Crystal	Symmetry	System	Theory	Remark	Result	measured
Hf3Se2S4	P-1	-	PBE+D3(BJ)	doubtful	mean electron effective mass 0.49 electron masses	-
Al7Cu4CoIr4	Cmm2	-2.25% biaxial strain in the (100) plane	PBE	-	density of states within about 0.4 eV of the Fermi level 0.416 states/eV per atom; spin polarisation near the Fermi level -37.90 %; largest spin moment on one atom 1.565 μB	-
Cu2PbPAs	P4mm	-	PBE	-	lattice constant a 3.800 Å; lattice constant c 7.420 Å; density 6.823 g/cm³; mean distance to the nearest neighbour 2.542 Å	-
antimony sulfochloride	Pnma	on the lattice of SbSBr	SCAN	-	computed smallest direct gap 1.888 eV	-
ordered Ga1.5Al0.5O3	Cm	-0.5% biaxial strain in the (100) plane	PBE0@PBE	-	computed smallest direct gap 4.954 eV	Ga1.5Al0.5O3 (alloy, monoclinic beta, C2/m): band gap = 5.15 eV (film, XPS energy loss onset)
Zr2Hf5C7	I4/mmm	-	PET-OMAD-S (machine-learned potential)	-	lowest optical phonon at the zone centre (negative if imaginary) 62.69 cm⁻¹	-
Ruddlesden-Popper ZrSr2O4	I4/mmm	-	HSE06	-	computed smallest direct gap 4.934 eV	-
In4P2AsSb	P-42m	-	AM05	-	volume 28.5 Å³ per atom	-
PtCo2Fe2	R3m	-	EAM (force field)	-	volume 12.0 Å³ per atom	-
Fe4Ti4Ge5Sn2	Fmm2	-	PBE	-	volume 15.5 Å³ per atom	-
Ga3BP4	R3m	-	MACE-MPA-0+D3(BJ) (machine-learned potential)	-	elastic constant C44 39.08 GPa; Poisson's ratio (Hill average) 0.306; Vickers hardness (empirical estimate) 6.417 GPa; longitudinal speed of sound in a polycrystal 6.175 km/s; transverse speed of sound in a polycrystal 3.267 km/s; elastic Debye temperature 415.4 K	-
hexagonal diamond silicon	-	-0.5% uniaxial strain along [1-100]	SCC-DFTB (tight binding)	-	computed band gap 1.25 eV	unstrained Si (4-layer polytype, P63/mmc): band gap = 1.2 eV (optical transmission)
lanthanum vanadite	Imma	-	PBEsol	-	net magnetic moment 0.40 μB per atom	-
MnFeV4O12	C2	-	PBE+U	-	volume 14.7 Å³ per atom	-
willemite-II Si3N4	I-43d	+1.5% uniaxial strain along [001]	PET-OMAD-S (machine-learned potential)	-	energy relative to the unstrained cell 1.468 meV/atom; uniaxial stress, positive in tension 3.324 GPa	-
rock-salt aluminum antimonide	-	-	PBEsol	-	density of states within about 0.2 eV of the Fermi level 0.567 states/eV per atom; mean Fermi velocity 8.938 10⁵ m/s; energy relative to the zinc blende structure 134.3 meV/atom	-